AuLuGe (P6_3mc, #186), uniaxial strain ε = -1% along [1-100] / GGA-PBEsol / unit cell dimension a: 4.354 Å / cell length c: 7.037 Å / ρ_calc: 12.68 g/cc / avg. NN distance r_NN: 2.696 Å / shortest Lu–neighbor distance in the first coordination shell: 2.894 Å / longest Lu–X distance (X = first-shell neighbor): 3.519 Å [lab value: unstrained AuLuGe (P63mc): a = 4.378, c = 7.114 Å (diffraction)]
AlP (aluminum monophosphide) (I4/m, #87), pressurized to 1 GPa / GGA-PBEsol / unit cell dimension a: 8.701 Å / cell length c: 3.481 Å / ρ_calc: 2.922 g/cc / avg. NN distance r_NN: 2.378 Å / mean distance between the aluminum site and the 9 closest atoms: 2.804 Å [lab value: AlP (F-43m) at ambient pressure: density = 2.42 g/cm³]
RuTi2Zr (P4/mmm, #123) / r²SCAN / unit cell dimension a: 3.103 Å / cell length c: 7.105 Å / ρ_calc: 6.990 g/cc / avg. NN distance r_NN: 2.743 Å
SrAl (Cmcm) / GGA-PBEsol / unit cell dimension a: 4.782 Å / lattice constant b: 12.05 Å / cell length c: 4.524 Å / ρ_calc: 2.920 g/cc / avg. NN distance r_NN: 3.033 Å [lab value: SrAl (phase not stated): density = 2.782 g/cm³ (X-ray density)]
Cu2HgSnS4 (I-42m) / r²SCAN / unit cell dimension a: 5.587 Å / cell length c: 10.93 Å / ρ_calc: 5.593 g/cc / avg. NN distance r_NN: 2.357 Å [lab value: a = 5.566 Å (tetragonal), density = 5.56 g/cm³ (tetragonal)]
Pb3Zn2Se5 (R3m), -1% biaxial strain in the (0001) plane / r²SCAN+rVV10 / unit cell dimension a: 4.103 Å / cell length c: 55.21 Å / ρ_calc: 7.099 g/cc / avg. NN distance r_NN: 2.621 Å / shortest Pb–neighbor distance in the first coordination shell: 2.845 Å / longest Pb–X distance (X = first-shell neighbor): 2.871 Å
SnPb3STe3 (R3m, #160) / HSE / unit cell dimension a: 4.478 Å / cell length c: 44.04 Å / ρ_calc: 7.524 g/cc / avg. NN distance r_NN: 3.109 Å / shortest Te–neighbor distance in the first coordination shell: 3.124 Å / longest Te–X distance (X = first-shell neighbor): 3.306 Å
KBrCl2 (P6_3/mmc, #194) / r²SCAN / unit cell dimension a: 5.017 Å / cell length c: 14.76 Å / ρ_calc: 1.961 g/cc / avg. NN distance r_NN: 2.600 Å
CuPtF6 (R-3) / r²SCAN / unit cell dimension a: 4.943 Å / cell length c: 13.75 Å / ρ_calc: 6.379 g/cc / avg. NN distance r_NN: 1.957 Å
SnSi5 (Imm2, #44), uniaxial strain ε = -3% along [001] / GGA-PBEsol / unit cell dimension a: 3.997 Å / lattice constant b: 11.99 Å / cell length c: 5.451 Å / ρ_calc: 3.295 g/cc / avg. NN distance r_NN: 2.373 Å / shortest Sn–neighbor distance in the first coordination shell: 2.535 Å
BiCuAg (F-43m, #216) / r²SCAN / unit cell dimension a: 6.313 Å / ρ_calc: 10.04 g/cc / avg. NN distance r_NN: 2.734 Å / average distance from Bi to its 4 nearest neighbors: 2.734 Å
Sn7Ge (Cm, #8), pressurized to 4 GPa / r²SCAN / unit cell dimension a: 16.54 Å / lattice constant b: 4.438 Å / cell length c: 7.687 Å / ρ_calc: 6.000 g/cc / avg. NN distance r_NN: 2.688 Å / shortest Ge–neighbor distance in the first coordination shell: 2.626 Å
In4S2Te3Se (P1) / HSE / unit cell dimension a: 7.261 Å / lattice constant b: 7.393 Å / cell length c: 7.468 Å / ρ_calc: 4.929 g/cc / avg. NN distance r_NN: 2.554 Å / shortest Te–neighbor distance in the first coordination shell: 2.802 Å
Ca4N2BrI (R-3m, #166) / r²SCAN / unit cell dimension a: 3.755 Å / cell length c: 42.35 Å / ρ_calc: 3.805 g/cc / avg. NN distance r_NN: 2.655 Å
ZrPtNiZn (Imm2) / r²SCAN / unit cell dimension a: 4.424 Å / lattice constant b: 4.427 Å / cell length c: 6.260 Å / ρ_calc: 11.12 g/cc / avg. NN distance r_NN: 2.708 Å / average distance from Zr to its 8 nearest neighbors: 2.710 Å
SnRu (Pm-3m, #221) / r²SCAN / unit cell dimension a: 3.208 Å / ρ_calc: 11.05 g/cc / avg. NN distance r_NN: 2.778 Å
AlSc2YN4 (R-3m, #166) / HSE / unit cell dimension a: 3.180 Å / cell length c: 31.00 Å / ρ_calc: 4.806 g/cc / avg. NN distance r_NN: 2.222 Å / shortest Al–neighbor distance in the first coordination shell: 2.151 Å / longest Al–X distance (X = first-shell neighbor): 2.151 Å
Mg3BN3 (magnesium boronitride) (P4/mmm, #123), uniaxial strain ε = +1.2% along [001] / r²SCAN / unit cell dimension a: 3.079 Å / cell length c: 7.936 Å / ρ_calc: 2.776 g/cc / avg. NN distance r_NN: 1.760 Å / shortest N–neighbor distance in the first coordination shell: 1.343 Å / longest N–X distance (X = first-shell neighbor): 2.177 Å [lab value: Mg3BN3 (hexagonal, Mg3BN3(I), low-pressure phase, P63/mmc): density = 2.4 g/cm³ (calculated from lattice parameters)]
Ag2BaGeS4 (I222, #23) / r²SCAN / unit cell dimension a: 6.744 Å / lattice constant b: 7.035 Å / cell length c: 8.060 Å / ρ_calc: 4.811 g/cc / avg. NN distance r_NN: 2.423 Å [lab value: Ag2BaGeS4 (tetragonal, I-42m): density = 4.898 g/cm³ (calculated from X-ray cell)]
Al3AsSb2 (Imm2, #44), pressurized to 6 GPa / r²SCAN / unit cell dimension a: 4.140 Å / lattice constant b: 12.42 Å / cell length c: 5.842 Å / ρ_calc: 4.416 g/cc / avg. NN distance r_NN: 2.471 Å / shortest As–neighbor distance in the first coordination shell: 2.404 Å
orthorhombic zinc germanium dinitride, biaxially strained by +2.25% in the (001) plane / r²SCAN / unit cell dimension a: 5.569 Å / lattice constant b: 6.570 Å / cell length c: 5.131 Å / ρ_calc: 5.874 g/cc / avg. NN distance r_NN: 1.919 Å / shortest Ge–neighbor distance in the first coordination shell: 1.869 Å [lab value: ZnGeN2 (Pna21): a = 5.454, b = 6.441, c = 5.194 Å (diffraction, on the paper's own axes)]
In2Ga3N5 (I-4m2) / HSE / unit cell dimension a: 3.306 Å / cell length c: 23.60 Å / ρ_calc: 6.551 g/cc / avg. NN distance r_NN: 2.017 Å
tetragonal GaMn3, uniaxial strain ε = +2% along [001] / r²SCAN / unit cell dimension a: 3.796 Å / cell length c: 7.458 Å / ρ_calc: 7.246 g/cc / avg. NN distance r_NN: 2.661 Å / shortest Ga–neighbor distance in the first coordination shell: 2.661 Å / longest Ga–X distance (X = first-shell neighbor): 2.684 Å [lab value: unstrained GaMn3 (D0_22, I4/mmm): a = 3.91, c = 7.113 Å (polycrystal, annealed at 400 C, XRD Rietveld refinement); unstrained GaMn3 (tetragonal, I4/mmm): density = 7184 kg/m³ (300 K, from X-ray cell)]
Ga4SrO7 (C2/c, #15), uniaxial strain ε = +0.75% along [010] / r²SCAN / unit cell dimension a: 13.45 Å / lattice constant b: 9.283 Å / cell length c: 5.703 Å / ρ_calc: 4.638 g/cc / avg. NN distance r_NN: 1.879 Å / shortest Ga–neighbor distance in the first coordination shell: 1.801 Å [lab value: Ga4SrO7 (C2/c): a = 13.462, b = 9.22, c = 5.708 Å (powder XRD, on the paper's own axes)]
CdZnK2STe2 (Cm, #8) / r²SCAN / unit cell dimension a: 14.30 Å / lattice constant b: 4.439 Å / cell length c: 8.236 Å / ρ_calc: 4.066 g/cc / avg. NN distance r_NN: 2.696 Å / conventional-cell β: 122.0 deg
Ni5SbTe2 (I4/mmm, #139), pressurized to 4 GPa / r²SCAN+rVV10 / unit cell dimension a: 3.710 Å / cell length c: 18.45 Å / ρ_calc: 8.770 g/cc / avg. NN distance r_NN: 2.493 Å / shortest Sb–neighbor distance in the first coordination shell: 2.557 Å / longest Sb–X distance (X = first-shell neighbor): 2.623 Å
GaN (gallium mononitride) (P4_2/mnm, #136) / r²SCAN / unit cell dimension a: 5.477 Å / cell length c: 3.189 Å / ρ_calc: 5.813 g/cc / avg. NN distance r_NN: 1.920 Å [lab value: GaN (wurtzite, P63mc): density = 6.15 g/cm³ (300 K)]
LaYO3 (lanthanum yttriate) (P-3m1, #164), pressurized to 5 GPa / r²SCAN / unit cell dimension a: 3.771 Å / cell length c: 11.72 Å / ρ_calc: 6.343 g/cc / avg. NN distance r_NN: 2.327 Å / shortest O–neighbor distance in the first coordination shell: 2.239 Å / longest O–X distance (X = first-shell neighbor): 3.109 Å
MnCoTe (F-43m), +3% uniaxial strain along [111] / r²SCAN / unit cell dimension a: 5.871 Å / ρ_calc: 7.932 g/cc / avg. NN distance r_NN: 2.528 Å / shortest Mn–neighbor distance in the first coordination shell: 2.526 Å / longest Mn–X distance (X = first-shell neighbor): 2.590 Å / avg. transverse strain ε_T: -0.861 %
CsLiWO4 (I-4) / HSE / unit cell dimension a: 5.946 Å / cell length c: 8.316 Å / ρ_calc: 4.378 g/cc / avg. NN distance r_NN: 2.003 Å
Tl2MgCl4 (C2/m, #12) / r²SCAN / unit cell dimension a: 12.75 Å / lattice constant b: 3.831 Å / cell length c: 8.332 Å / ρ_calc: 5.101 g/cc / avg. NN distance r_NN: 2.691 Å / conventional-cell β: 113.1 deg
TbSF (P4/nmm) / GGA-PBEsol / unit cell dimension a: 3.754 Å / cell length c: 6.811 Å / ρ_calc: 7.267 g/cc / avg. NN distance r_NN: 2.557 Å [lab value: a = 3.81, c = 6.84 Å (PbFCl type, X-ray powder diffraction), density = 7.04 g/cm³ (tetragonal PbFCl type, X-ray density)]